First-principles data

Compound & Symmetry & Case & Method & Remark & Result & experimental value \\
\hline
monoclinic Cd₃SbI₃ & Pm & - & BLYP & - & G_Hill 5.24 GPa; Hill-averaged Young's modulus 13.65 GPa; Hill-averaged Poisson ratio 0.303; longitudinal sound velocity v_l (polycrystalline) 2.090 km s⁻¹; transverse elastic wave velocity in the polycrystal 1.111 km s⁻¹ & - \\
Hf5Ga4 & P63/mcm & - & MACE-MPA-0 (machine-learned potential) & - & G_Hill 58.13 GPa; Hill-averaged Young's modulus 148.4 GPa; stiffness matrix element C11 203.0 GPa; stiffness matrix element C12 87.74 GPa; stiffness matrix element C13 56.29 GPa; stiffness matrix element C33 194.2 GPa & - \\
trigonal ordered In₀.₅Al₀.₅Sb₀.₅As₀.₅ & P3m1 & - & optB88-vdW & - & G_Hill 25.23 GPa; Hill-averaged Young's modulus 64.36 GPa; stiffness matrix element C11 85.03 GPa; stiffness matrix element C12 34.18 GPa; stiffness matrix element C13 22.46 GPa; stiffness matrix element C33 102.4 GPa & - \\
hexagonal Ga₅PtSc₃ & P-62m & - & MACE-MPA-0 (machine-learned potential) & - & G_Hill 50.63 GPa; Hill-averaged Young's modulus 129.2 GPa; stiffness matrix element C11 150.8 GPa; stiffness matrix element C12 57.38 GPa; stiffness matrix element C13 75.54 GPa; stiffness matrix element C33 147.3 GPa & - \\
tetragonal Al₃LaMg₄ & P4/mmm & at the lattice parameters of Mg₄LaGa₃ & PET-OMat-S (machine-learned potential) & - & G_Hill 33.75 GPa; Hill-averaged Young's modulus 85.24 GPa; stiffness matrix element C11 98.06 GPa; stiffness matrix element C12 37.90 GPa; stiffness matrix element C13 42.10 GPa; stiffness matrix element C33 98.90 GPa & - \\
tetragonal Ni₉CrSc₂ & P4/mmm & - & PET-OMat-S (machine-learned potential) & - & G_Hill 78.73 GPa; Hill-averaged Young's modulus 202.4 GPa; stiffness matrix element C11 229.2 GPa; stiffness matrix element C12 118.5 GPa; stiffness matrix element C13 122.6 GPa; stiffness matrix element C33 227.9 GPa & - \\
trigonal lithium hexafluoroplumbate & P321 & - & PET-MAD-S 1.6 (machine-learned potential) & - & G_Hill 20.00 GPa; Hill-averaged Young's modulus 51.87 GPa; stiffness matrix element C11 75.09 GPa; stiffness matrix element C12 34.00 GPa; stiffness matrix element C13 27.28 GPa; stiffness matrix element C33 60.21 GPa & - \\
FeSnAl & I4mm & - & PET-OMat-S (machine-learned potential) & - & G_Hill 42.37 GPa; Hill-averaged Young's modulus 111.4 GPa; stiffness matrix element C11 146.5 GPa; stiffness matrix element C12 95.07 GPa; stiffness matrix element C13 81.31 GPa; stiffness matrix element C33 109.6 GPa & - \\
trigonal ordered Cs₀.₅K₂.₅As & P3m1 & at the lattice parameters of CsK₅P₂ & r2SCAN meta-GGA & - & G_Hill 7.56 GPa; Hill-averaged Young's modulus 19.89 GPa; stiffness matrix element C11 31.46 GPa; stiffness matrix element C12 15.76 GPa; stiffness matrix element C13 8.14 GPa & - \\
orthorhombic PtY₄Te₃ & Cmmm & - & SevenNet-l3i5 (machine-learned potential) & - & G_Hill 19.93 GPa; Hill-averaged Young's modulus 53.08 GPa; Hill-averaged Poisson ratio 0.332; longitudinal sound velocity v_l (polycrystalline) 3.464 km s⁻¹; transverse elastic wave velocity in the polycrystal 1.739 km s⁻¹; elastic Debye temperature θ_D 188.2 K & - \\
cubic AgNi₇ & Fm-3m & - & EAM (force field) & - & G_Hill 63.91 GPa; Hill-averaged Young's modulus 166.9 GPa; stiffness matrix element C11 192.3 GPa; stiffness matrix element C12 119.2 GPa; stiffness matrix element C44 92.89 GPa; Hill-averaged Poisson ratio 0.306 & - \\
orthorhombic CdZn₄Lu₆Si & Cmmm & at the lattice parameters of Sc₆Zn₄CdSi & PET-MAD-S 1.6 (machine-learned potential) & - & G_Hill 40.36 GPa; Hill-averaged Young's modulus 106.6 GPa; Hill-averaged Poisson ratio 0.321; longitudinal sound velocity v_l (polycrystalline) 3.794 km s⁻¹; transverse elastic wave velocity in the polycrystal 1.949 km s⁻¹; elastic Debye temperature θ_D 243.9 K & - \\
MoPO4 & Cmcm & at 15 GPa & r2SCAN meta-GGA & not the ground state & G_Hill 72.49 GPa; Hill-averaged Young's modulus 189.1 GPa; highest spin moment of any atom 2.571 μ_B; Hill-averaged Poisson ratio 0.304; longitudinal sound velocity v_l (polycrystalline) 7.113 km s⁻¹; transverse elastic wave velocity in the polycrystal 3.772 km s⁻¹ & - \\
rhombohedral ordered Hg₀.₂Cd₀.₈S₀.₂Se₀.₈ & R3m & - & PET-MAD-S 1.6 (machine-learned potential) & - & G_Hill 14.93 GPa; Hill-averaged Young's modulus 40.75 GPa; stiffness matrix element C11 74.86 GPa; stiffness matrix element C12 39.73 GPa; stiffness matrix element C13 35.36 GPa; stiffness matrix element C33 79.48 GPa & - \\
monoclinic CdSnMg₂Te₄ & C2/m & - & r2SCAN meta-GGA & - & G_Hill 27.42 GPa; Hill-averaged Young's modulus 69.43 GPa; Hill-averaged Poisson ratio 0.266; longitudinal sound velocity v_l (polycrystalline) 3.855 km s⁻¹; transverse elastic wave velocity in the polycrystal 2.177 km s⁻¹; elastic Debye temperature θ_D 236.4 K & - \\
tetragonal ordered TiFeIrAl₀.₅Ga₀.₅ & P-4m2 & - & r2SCAN meta-GGA & - & G_Hill 136.4 GPa; Hill-averaged Young's modulus 342.3 GPa; stiffness matrix element C11 419.2 GPa; stiffness matrix element C12 129.5 GPa; stiffness matrix element C13 149.8 GPa & - \\
tetragonal In₂Sc₂YN₅ & I4/mmm & - & PET-OMat-S (machine-learned potential) & - & G_Hill 107.6 GPa; Hill-averaged Young's modulus 264.8 GPa; stiffness matrix element C11 329.4 GPa; stiffness matrix element C12 60.59 GPa; stiffness matrix element C13 104.2 GPa; stiffness matrix element C33 277.8 GPa & - \\
tetragonal Sr₂MgPBi & P4/mmm & - & PET-MAD-S 1.6 (machine-learned potential) & - & G_Hill 25.64 GPa; Hill-averaged Young's modulus 62.62 GPa; stiffness matrix element C11 88.52 GPa; stiffness matrix element C12 4.09 GPa; stiffness matrix element C13 14.87 GPa; stiffness matrix element C33 93.22 GPa & - \\
monoclinic RuPd₃Te₆ & Cm & - & MACE-MPA-0 (machine-learned potential) & - & G_Hill 12.95 GPa; Hill-averaged Young's modulus 35.12 GPa; Hill-averaged Poisson ratio 0.356; longitudinal sound velocity v_l (polycrystalline) 2.704 km s⁻¹; transverse elastic wave velocity in the polycrystal 1.280 km s⁻¹; elastic Debye temperature θ_D 146.8 K & - \\
tetragonal Au₂SmGe₂ & I4/mmm & - & PET-OMat-S (machine-learned potential) & - & G_Hill 21.97 GPa; Hill-averaged Young's modulus 60.96 GPa; stiffness matrix element C11 117.2 GPa; stiffness matrix element C12 63.18 GPa; stiffness matrix element C13 81.40 GPa; stiffness matrix element C33 132.7 GPa & - \\
rock-salt ZnTe & Fm-3m & - & MACE-MPA-0 (machine-learned potential) & - & G_Hill 22.20 GPa; Hill-averaged Young's modulus 57.59 GPa; stiffness matrix element C11 80.15 GPa; stiffness matrix element C12 30.82 GPa; stiffness matrix element C44 20.69 GPa; Hill-averaged Poisson ratio 0.297 & ZnTe (F-43m): shear modulus = 23.4 GPa, Young's modulus = 61.1 GPa, Poisson's ratio = 0.3 \\
NbCu3 & I4/mmm & - & MACE-MPA-0 (machine-learned potential) & - & G_Hill 44.38 GPa; Hill-averaged Young's modulus 122.8 GPa; Hill-averaged Poisson ratio 0.383 & - \\
rhombohedral ordered Cd₀.₆Hg₀.₄S₀.₂Te₀.₈ & R3m & - & r2SCAN meta-GGA & - & G_Hill 14.10 GPa; Hill-averaged Young's modulus 38.11 GPa; stiffness matrix element C11 65.88 GPa; stiffness matrix element C12 32.90 GPa; stiffness matrix element C13 28.91 GPa & - \\
monoclinic ordered Cd₀.₅Hg₀.₅S₀.₇₅Se₀.₂₅ & Pm & - & Stillinger-Weber (force field) & - & G_Hill 30.02 GPa; Hill-averaged Young's modulus 77.33 GPa; Hill-averaged Poisson ratio 0.288; longitudinal sound velocity v_l (polycrystalline) 3.947 km s⁻¹; transverse elastic wave velocity in the polycrystal 2.153 km s⁻¹; elastic Debye temperature θ_D 242.3 K & - \\
monoclinic ZnLiNaS₂ & Cm & at the lattice parameters of NaLiMnS₂ & DFT (PBEsol) & - & G_Hill 25.21 GPa; Hill-averaged Young's modulus 62.91 GPa; Hill-averaged Poisson ratio 0.248; longitudinal sound velocity v_l (polycrystalline) 5.067 km s⁻¹; transverse elastic wave velocity in the polycrystal 2.934 km s⁻¹; elastic Debye temperature θ_D 369.4 K & - \\
SrLaZn2Si2 & C2/c & - & PET-OMat-S (machine-learned potential) & - & G_Hill 46.94 GPa; Hill-averaged Young's modulus 112.6 GPa; maximum phonon frequency at Γ (simulation cell) 311.7 cm^-1; energy relative to the P-3m1 ordering 20.37 meV atom⁻¹; Hill-averaged Poisson ratio 0.199; longitudinal sound velocity v_l (polycrystalline) 5.042 km s⁻¹ & - \\
tetragonal Ti₂MgHfSb₂ & I4mm & at the lattice parameters of HfMgTi₂Bi₂ & r2SCAN meta-GGA & - & G_Hill 35.04 GPa; Hill-averaged Young's modulus 89.56 GPa; stiffness matrix element C11 101.4 GPa; stiffness matrix element C12 46.66 GPa; stiffness matrix element C13 43.63 GPa; stiffness matrix element C33 138.8 GPa & - \\
tetragonal In₅NiYb & P4/mmm & - & MACE-MPA-0 (machine-learned potential) & - & G_Hill 26.84 GPa; Hill-averaged Young's modulus 68.95 GPa; stiffness matrix element C11 93.79 GPa; stiffness matrix element C12 36.72 GPa; stiffness matrix element C13 36.06 GPa; stiffness matrix element C33 76.27 GPa & - \\
trigonal SrTeWO₆ & P3 & at the lattice parameters of BaTeWO₆ & r2SCAN meta-GGA & - & G_Hill 22.35 GPa; Hill-averaged Young's modulus 57.01 GPa; stiffness matrix element C11 104.7 GPa; stiffness matrix element C12 54.49 GPa; stiffness matrix element C13 17.65 GPa & - \\
trigonal La₂NOCl & P3m1 & at the lattice parameters of Ac₂NOCl & DFT (PBEsol) & - & G_Hill 21.46 GPa; Hill-averaged Young's modulus 53.10 GPa; stiffness matrix element C11 84.24 GPa; stiffness matrix element C12 33.23 GPa; stiffness matrix element C13 10.18 GPa & - \\
tetragonal Al₄Ir₅Hf & P4/mmm & - & PET-OMat-S (machine-learned potential) & - & G_Hill 107.1 GPa; Hill-averaged Young's modulus 277.2 GPa; stiffness matrix element C11 397.8 GPa; stiffness matrix element C12 117.4 GPa; stiffness matrix element C13 152.3 GPa; stiffness matrix element C33 378.1 GPa & - \\
cubic PbAlNb₆ & Pm-3 & - & PET-OMAD-S (machine-learned potential) & - & G_Hill 45.01 GPa; Hill-averaged Young's modulus 122.4 GPa; stiffness matrix element C11 234.5 GPa; stiffness matrix element C12 100.7 GPa; stiffness matrix element C44 34.34 GPa; Hill-averaged Poisson ratio 0.360 & - \\